r2SCAN gives MgCd2HgTe4 (I-42m) an E_form of -0.59 eV/atom.

PBEsol predicts that monoclinic Cd1 Mg1 S1 Se2 Te1 Zn2 (Pm, No. 6) has a volume per atom of 25.2 Å^3/atom.

r2SCAN predicts that trigonal Ir1 Pt2 (P-3m1, No. 164) has a volume per atom of 14.9 Å^3/atom.

r2SCAN gives monoclinic Cs2 Pb1 S4 Th1 (P2/m, No. 10) an ε(0) of 18.2.

r2SCAN gives trigonal Cd3 S6 Se2 Zn5 (P3m1, No. 156) a conduction-band effective mass of 0.17 m_e.

MS-PBEl predicts that cubic Se1 Ta3 (Pm-3n, No. 223) has a volume per atom of 16.9 Å^3/atom.

HISS predicts that tetragonal Ag2 Au1 Sr1 Y2 (I4mm, No. 107) has a N(E) within ~0.4 eV of EF of 0.557 states/eV per atom.

vdW-DF-cx predicts that trigonal C1 Hf2 N5 Nb4 (P3m1, No. 156) has a N(E) within ~0.4 eV of EF of 0.380 states/eV per atom.

When unstrained AgGaS2 (chalcopyrite, I-42d) is measured, a = 5.755, c = 10.28 Å (298 K) and the density is 4.72 g/cm³ (X-ray). r2SCAN gives tetragonal silver gallium sulfide (under uniaxial strain of -1.5% in the [001] direction) a unit cell dimension a of 5.790 Å, a length of lattice vector c of 10.24 Å, a volumetric mass density of 4.679 g/cm3, a mean nearest-neighbour distance of 2.353 Å, a shortest bond length from Ag to its first coordination sphere of 2.558 Å and a first-shell Ag bond distance (max.) of 2.558 Å.

LDA gives cubic Hf1 Li1 Rh1 Si1 (F-43m, No. 216) a volume per atom of 13.9 Å^3/atom.

As measured, B1 O3 P1 Sr3 (P63/mmc) has a volume of 19.02 Å³/atom (diffraction). LDA predicts that hexagonal B1 O3 P1 Sr3 (P6_3/mmc, No. 194) has a volume per atom of 18.1 Å^3/atom.

PBEsol gives tetragonal Hf5 Pd3 (P4/mmm, No. 123) (in the unit cell of Hf5Ni3) a N(E) within ~0.2 eV of EF of 0.714 states/eV per atom.

Measurements on CoSbS (Pca21) find a density of 7.02 g/cm³ (willyamite). HSE06 predicts that orthorhombic cobalt antimony sulfide (Pca2_1, No. 29) has a volumetric mass density of 7.161 g/cm3, a mean nearest-neighbour distance of 2.356 Å, a unit cell dimension a of 5.826 Å, a b-axis length of 5.812 Å, a length of lattice vector c of 5.828 Å and an average distance between Sb and its 4 nearest neighbours of 2.510 Å.

PBEsol gives rhombohedral As2 B2 Ba1 O7 (R32, No. 155) (in the unit cell of BaSb2B2O7) a mean nearest-neighbour distance of 1.658 Å and an As-site bond length averaged over the 3 nearest neighbours of 1.811 Å.

PBEsol predicts that rhombohedral Ag2 Cs1 F6 Rh1 (R-3, No. 148) (+1.6% [11-20] uniaxial strain, lateral dimensions fixed) has an ε(0) of 7.3.

HSE06 gives D019 YMg3 a computed E_gap of 0.00 eV.

r2SCAN+rVV10 predicts that hexagonal Mg1 Pd5 (P-62m, No. 189) (in the unit cell of RuPd5) has a computed E_gap of 0.00 eV.

HSE06 gives Ta2Nb7 (C2/m) (-2% biaxial strain in the (100) plane) a N(E) within ~0.2 eV of EF of 1.159 states/eV per atom, a strain energy of 7.862 meV atom⁻¹ and an average in-plane stress (σxx + σyy)/2 (tensile > 0) of -3.164 GPa.

Measurements on unstrained N1 Nb1 O2 Sr1 (perovskite, I4/mcm) find a band gap of 1.8 eV (powder, UV-vis diffuse reflectance spectroscopy). HSE06 gives tetragonal N1 Nb1 O2 Sr1 (P4mm, No. 99) (in the unit cell of BaNbNO2) a computed minimum vertical band gap of 3.102 eV.

r2SCAN gives PbGe7 (Pmm2) (remark: without LO-TO splitting) a maximum zone-center phonon frequency (no LO-TO splitting) of 281 1/cm.

rev-vdW-DF2 predicts that orthorhombic Au1 Cu1 Pd1 Zn1 (Pmmm, No. 47) has a N(E) within ~0.2 eV of EF of 0.199 states/eV per atom and an average electron speed at the Fermi level of 6.952 10⁵ m/s.

r2SCAN gives In7N2P4As (R3m) (-2.25% uniaxial strain along [11-20]) a unit cell dimension a of 4.020 Å, a length of lattice vector c of 69.63 Å, a volumetric mass density of 5.355 g/cm3, a mean nearest-neighbour distance of 2.388 Å, a shortest bond length from P to its first coordination sphere of 2.493 Å and a first-shell P bond distance (max.) of 2.549 Å.

PBEsol gives tetragonal Mg1 Pt2 Ta1 (P4/mmm, No. 123) an electrical resistivity at 300 K of 8.9 μΩ cm.

SevenNet-0 (machine-learned potential) gives V5Cr3 (R32) a bulk modulus of 262 GPa.